When rhombohedral Ga3Al2P4N (R3m) is calculated with MACE-MPA-0 (machine-learned potential), the B0 is 88 GPa.

We ran HSE12s on orthorhombic LaHfGe (Fmmm) and found that its V/N is 25.5 Å3/atom.

When trigonal Ga5AlAs4Sb2 (P3m1) is calculated with PBEsol, the Voigt–Reuss–Hill shear modulus is 34.67 GPa, the aggregate Young's modulus Y (VRH) is 87.48 GPa, the C11 is 111.1 GPa, the C12 is 43.81 GPa, the C13 is 27.18 GPa and the C33 is 132.3 GPa.

When hexagonal TiNiCuAl (P-6m2) is calculated with EAM (force field), the C44 is 19.17 GPa, the Voigt-Reuss-Hill Poisson ratio ν_VRH is 0.372, the polycrystalline longitudinal sound velocity is 4.439 km s⁻¹, the transverse sound velocity vt of the polycrystalline aggregate is 2.005 km s⁻¹ and the Debye temperature derived from elastic moduli is 272.1 K.

When TaW5Nb2 (I4/mmm) is calculated with AM05, the near-Fermi-level density of states (DOS, window half-width ≈ 0.2 eV) is 0.449 states/eV per atom.

We ran vdW-DF-cx on tetragonal SrMgHgN2 (I4mm) (remark: without LO-TO splitting) and found that its top zone-centre optical mode is 630 1/cm.

We ran PBEsol on fergusonite LuNbO4 (C2/c) ((001) in-plane biaxial strain of +1%) and found that its V/N is 11.8 Å3/atom.

When orthorhombic ZrPd3Au2 (Cmmm) ((001) in-plane biaxial strain of -1%) is calculated with EAM (force field) (remark: without LO-TO splitting), the top zone-centre optical mode is 196 1/cm.

When tetragonal Au5InP (P4/mmm) is calculated with AM05, the formation energy from the elements is 0.01 eV atom⁻¹.

When Rb2WO2F4 (C2/m) (on the lattice of K2WO2F4) is calculated with r2SCAN+D3(BJ), the low-frequency dielectric constant is 7.4.

We ran N12 on Sr3Ca3Pt3Ag2Au (C2) (+1.2% biaxial strain in the (100) plane) and found that its near-Fermi-level density of states (DOS, window half-width ≈ 0.4 eV) is 0.425 states/eV per atom, its strain energy Es is 2.033 meV atom⁻¹ and its mean biaxial stress (tension positive) is 1.122 GPa.

We ran r2SCAN on TiO2-B (+1% uniaxial strain parallel to [010]) and found that its a is 12.14 Å, its b is 3.771 Å, its lattice constant c is 6.544 Å, its density ρ is 3.702 g/cm^3, its average nearest-neighbor distance ⟨dNN⟩ is 1.855 Å and its minimum first-shell coordination distance d_min of O is 1.764 Å. As measured, TiO2 (C2/m) has a = 12.179, b = 3.741, c = 6.525 Å (powder, diffraction, on the paper's own axes). As measured, unstrained TiO2 (TiO2(B), monoclinic, C2/m) has a density of 3.73 g/cm³.